Crystal  Space group  Method  Volume [Å³ per atom]  experiment
rhombohedral Th2CdZnAs2N2  R3m, No. 160  r²SCAN+rVV10  19.9  -
NiGaSb  F-43m  r²SCAN  17.6  -
tetragonal ordered ZrIn0.25Ga2.75  I4/mmm, No. 139  r²SCAN  17.6  -
tetragonal Ti15Mo5N19  P4/m, No. 83  r²SCAN  9.8  -
tetragonal Cu4SiP11  P-4, No. 81  r²SCAN  17.2  -
monoclinic BaCa11C24  Pm, No. 6  r²SCANh  16.7  -
orthorhombic PtSi  Pnma  r²SCAN  15.1  volume 14.79 Å³/atom (diffraction)
tetragonal HgTi2OTe2  P4/mmm, No. 123  r²SCAN  24.9  -
hexagonal Rh2PtBi2Sb  P63/mmc, No. 194  r²SCAN+rVV10  20.8  -
YGeSb2  Cmcm  r²SCAN  27.4  -
tetragonal GeSi8C9  I-4m2, No. 119  r²SCAN+rVV10  10.5  -
Np4CN3  P4/mmm  r²SCAN  15.4  -
monoclinic Cs2CaZrTe4  P2/m, No. 10  r²SCAN  38.6  -
tetragonal Ca2GeSiN4  I-4, No. 82  GGA-PBEsol  12.4  -
orthorhombic MgBe3O4  Pmn21, No. 31  HSE  7.9  -
orthorhombic Ta2O5  Cmmm, No. 65  r²SCAN+rVV10  16.6  Ta2O5 (Pmmm): volume 12.73 Å³/atom (diffraction)
CsSrSb  P4/nmm  r²SCAN+rVV10  47.2  -
tetragonal Ba4As2Se  I-42d, No. 122  r²SCAN  35.5  -
rhombohedral HgGeF6  R-3, No. 148  r²SCAN+rVV10  12.9  -
trigonal Pm4O5Se  P-3m1, No. 164  r²SCAN  16.9  -
Cu2RhGeSe4  I-42m  HSE  22.1  -
Ba3SrCu8Te8  Pm  r²SCAN  25.6  -
orthorhombic MgAl2O4  Imma, No. 74  r²SCAN  9.3  MgAl2O4 (Fd-3m): volume 9.87 Å³/atom (diffraction)
tetragonal Sc4ZrN5  I4/m, No. 87  r²SCAN  11.5  -